Formula  Space group  Case  Functional  Remark  Result  experiment
AgCNSe  Pnnm, no. 58  -  WC  -  hole effective mass (harmonic mean over directions) 0.650 m_e  -
Mg2InN  R-3m  -  r2SCAN  -  electronic density of states near the Fermi level (within about 0.2 eV) 0.223 states/eV per atom; avg. Fermi velocity v_F 6.787 10⁵ m/s  -
Ga3AlAsSb3  Pmm2, no. 25  under biaxial strain of +1.2% in the (100) plane  r2SCAN  -  mean atomic volume 28 Å³/atom  -
Mn2Co3Al  Cmmm, no. 65  -  HSE06  doubtful  frequency of the lowest Γ-point optical mode (negative values denote imaginary frequencies) 59.00 cm⁻¹  -
Fe6ZnGe  P4/mmm, no. 123  under biaxial strain of +0.8% in the (001) plane  r2SCAN  -  frequency of the lowest Γ-point optical mode (negative values denote imaginary frequencies) 155.7 cm⁻¹  -
zinc orthosilicate-II  -  -  rigid-ion Morse (force field)  -  mean atomic volume 11 Å³/atom  Zn2SiO4 (R-3): volume 12.46 Å³/atom (diffraction)
KMg4Sb3  R-3m  -  HSE06  -  computed direct band gap 1.356 eV  -
CuMoF6  R-3, no. 148  -  r2SCAN  -  density 4.458 g cm⁻³; ⟨d_NN⟩ 1.946 Å; c-axis length 14.12 Å; average of the 6 shortest interatomic distances from the Cu site 2.060 Å  -
SrPdP  I41md, no. 109  under uniaxial strain of -1.5% in the [100] direction  HSE06  -  electronic density of states near the Fermi level (within about 0.2 eV) 0.339 states/eV per atom; strain energy per atom 1.501 meV per atom; uniaxial normal stress (compression negative) -1.429 GPa  -
zinc orthogermanate  Cmc21, no. 36  -  r2SCAN  -  mean atomic volume 10 Å³/atom  Zn2GeO4 (R-3): volume 13.41 Å³/atom (diffraction)
InSiP  R3m  -  LDA  -  computed VBM–CBM gap 0.7 eV  -
Cd2HgZnS4  P3m1, no. 156  -  r2SCAN+D3(BJ)  -  effective mass of electrons 0.13 m_e  -
MgIn2SnN4  I-42m, no. 121  -  HSE12  -  mean atomic volume 15 Å³/atom  -
CaLaPd  I4mm  -  rMS-RPBEl  -  ΔE_f -0.5 eV per atom  -
MoNi  Pmma, no. 51  -  HSEsol  -  electronic density of states near the Fermi level (within about 0.2 eV) 0.610 states/eV per atom; avg. Fermi velocity v_F 4.239 10⁵ m/s  -
VCo3S4  P-43m, no. 215  -  HSE06  -  ΔE_f -0.3 eV per atom  -
WGe2  I4/mmm  -  PBEsol  -  electronic density of states near the Fermi level (within about 0.2 eV) 0.281 states/eV per atom; avg. Fermi velocity v_F 4.633 10⁵ m/s  -
Pt3S4Te2  C2/m  -  rev-vdW-DF2  -  electronic density of states near the Fermi level (within about 0.4 eV) 0.204 states/eV per atom  -
In2Al3AsP4  R3m, no. 160  -  LDA  doubtful: it includes the strain energy of another functional's geometry  ΔE_f -0.4 eV per atom  -
BaAgSn  P-6m2, no. 187  -  SevenNet-0 (machine-learned potential)  doubtful: it relaxed to a cell whose proportions differ from the given one's by over 8%  mean atomic volume 33 Å³/atom  -
Ag3AuS2  R32, no. 155  -  PBEsol  -  hole effective mass (harmonic mean over directions) 0.823 m_e; G_Hill 5.92 GPa; E_Hill 17.16 GPa; single-crystal elastic constant C11 81.63 GPa; single-crystal elastic constant C12 63.94 GPa  -
NiPd3Zn4As4  P-43m, no. 215  -  LAK  -  electronic density of states near the Fermi level (within about 0.4 eV) 0.311 states/eV per atom  -
LiFeF4  Cmmm  -  r2SCAN  -  ΔE_f -2.8 eV per atom  -
MgY2Rh2  Immm, no. 71  at 1.5 GPa  PBEsol  -  frequency of the lowest Γ-point optical mode (negative values denote imaginary frequencies) 110.2 cm⁻¹  -